Computed values

InGaAl8As4P6 (space group Pm) by hybrid DFT (HSE06) => calculated band gap 2.06 eV
rocksalt ThN by DFT-PBEsol => volume per atom 16.8 Å³/atom; vs measured: volume = 17.07 Å³/atom (diffraction)